DFT results

r2SCAN meta-GGA run on rhombohedral BaMg2Sb2O8 (R-3, No. 148) finished: formation energy = -2.18 eV per atom
rVV10 run on trigonal AsP3 (P-3m1, No. 164) finished: DOS within ~0.4 eV of E_F = 0.170 states/eV per atom, ω_max(Γ) of the simulation cell = 453.4 1/cm, enthalpy of mixing ΔH_mix with respect to pure P-3m1 phosphorus and P-3m1 arsenic = 14.67 meV atom⁻¹
DFT (PBEsol) run on Mg3Be3Se4Te2 (P3m1) finished: wavenumber of the lowest-lying optical phonon at the Brillouin zone centre (negative if imaginary) = 25.27 1/cm
r2SCAN+D3(BJ)-ATM run on BaAu2O4 (I41/a), +1.2% uniaxial strain along [001] finished: volume per atom = 15.3 Å³/atom [experiment: unstrained BaAu2O4 (I41/a): volume = 15.14 Å³/atom (diffraction)]
PET-OMAD-S (machine-learned potential) run on rock-salt KBr (Fm-3m) finished: volume per atom = 35.1 Å³/atom [experiment: volume = 35.69 Å³/atom (diffraction)]
LC-ωPBE run on SrGeO2 (Pmmn) finished: calculated energy band gap = 7.92 eV
PBEsol+D3 run on tetragonal Cs2MgPbS4 (I-42m, No. 121) finished: Debye temperature from elastic wave velocities = 185.6 K
DFT (PBEsol) run on tetragonal YCuOSe (P4/nmm, No. 129), external pressure of 10 GPa (remark: without LO-TO splitting) finished: highest phonon wavenumber at q = 0 (without LO–TO splitting) = 562 1/cm
r2SCAN meta-GGA run on orthorhombic Bi2OS2 (Cmc2_1, No. 36) finished: volume per atom = 22.7 Å³/atom
r2SCAN+rVV10 run on rhombohedral Ba2SrMn2O8 (R-3m, No. 166), (0001)-plane biaxial strain: +1.5% finished: total magnetic moment per atom = 0.31 Bohr magnetons per atom
PET-OMat-S (machine-learned potential) run on tetragonal Cs2MgTiTe4 (I-42m, No. 121) finished: elastic stiffness constant C44 = 5.07 GPa, Voigt-Reuss-Hill Poisson ratio ν_VRH = 0.291, polycrystalline longitudinal sound velocity = 2.366 km s⁻¹, isotropic aggregate V_S = 1.284 km s⁻¹, Debye temperature from elastic wave velocities = 124.4 K
optPBE-vdW run on trigonal AlGeTe3 (P-31m, No. 162) finished: reciprocal of the direction-averaged inverse hole effective mass = 0.347 m_e, shear modulus (VRH average) = 13.08 GPa, Young's modulus (Voigt–Reuss–Hill average) = 33.19 GPa, elastic stiffness constant C11 = 81.33 GPa, elastic stiffness constant C12 = 24.12 GPa